{"formula": "TaRuO4", "sg": "P21/c, monoclinic", "case": "uniaxial strain ε = +3.6% along [001]", "xc": "GGA-PBEsol", "maximum first-shell bond length around tantalum [Å]": 2.034, "mean strain normal to the load axis [%]": -1.313}
{"formula": "γ-LiBO2", "case": "uniaxial strain ε = -1.5% along [001]", "xc": "GW (G0W0@PBE)", "calculated VBM–CBM gap [eV]": 9.98, "observed": "unstrained LiBO2 (P21/c): optical gap = 7.56 eV (vacuum-UV transmission cutoff)"}
{"formula": "ordered Sc0.5In0.5N", "sg": "P3m1, trigonal", "xc": "r²SCAN", "m_e* [m_e]": 0.61}
{"formula": "antifluorite K2S", "xc": "GGA-PBE", "average volume per atom [Å3/atom]": 34.7, "observed": "volume = 33.65 Å³/atom (diffraction)"}
{"formula": "Pt2Ni2GeSi3", "sg": "Pm, monoclinic", "case": "(001) biaxial strain, ε = +1.6%", "xc": "GGA-PBEsol", "maximum first-shell bond length around platinum [Å]": 2.909, "lattice strain Δd/d_0 of the (001) planes [%]": -1.671}
{"formula": "LuCu2Tl", "sg": "Fm-3m, cubic", "xc": "GGA-PBEsol", "formation energy per atom [eV atom⁻¹]": -0.20}
{"formula": "ilmenite NaSbO3", "sg": "R-3", "xc": "GGA-PBE", "G_VRH [GPa]": 34.40, "aggregate Young's modulus Y (VRH) [GPa]": 88.88, "C11 [GPa]": 193.1, "C12 [GPa]": 84.33, "C13 [GPa]": 21.60}
{"formula": "ordered W0.25Mo0.75Si2", "sg": "C2/m, monoclinic", "case": "(001) biaxial strain, ε = -0.8%", "xc": "r²SCAN", "cell length a [Å]": 8.380, "lattice constant b [Å]": 3.180, "cell parameter along the c axis [Å]": 12.43, "density ρ [g/cc]": 7.286, "average nearest-neighbor distance [Å]": 2.572, "shortest Si nearest-neighbour distance [Å]": 2.561}
{"formula": "LaBiAl2O6", "sg": "I-42m", "case": "+3.6% biaxial strain in the (001) plane", "xc": "GGA-PBEsol", "calculated E_g^dir [eV]": 2.361}
{"formula": "TaNb3P4", "sg": "C2", "case": "-2% uniaxial strain along [100]", "xc": "GGA-PBEsol", "cell length a [Å]": 4.598, "lattice constant b [Å]": 11.40, "cell parameter along the c axis [Å]": 4.688, "density ρ [g/cc]": 7.886, "average nearest-neighbor distance [Å]": 2.488, "shortest P nearest-neighbour distance [Å]": 2.487}
{"formula": "AlTaO4", "sg": "P-4m2, tetragonal", "case": "4.5 GPa", "xc": "GGA-PBEsol", "average volume per atom [Å3/atom]": 9.6, "observed": "AlTaO4 (C2/m) at ambient pressure: volume = 11.73 Å³/atom (diffraction)"}
{"formula": "Th3B2C3", "sg": "P2/m", "case": "+2% uniaxial strain along [001], other dimensions held", "xc": "r²SCAN", "mean density of states in a window of roughly ±0.2 eV centred on E_F [states/eV per atom]": 0.310, "strain energy [meV per atom]": 6.875, "uniaxial stress σ (positive in tension) [GPa]": 6.615}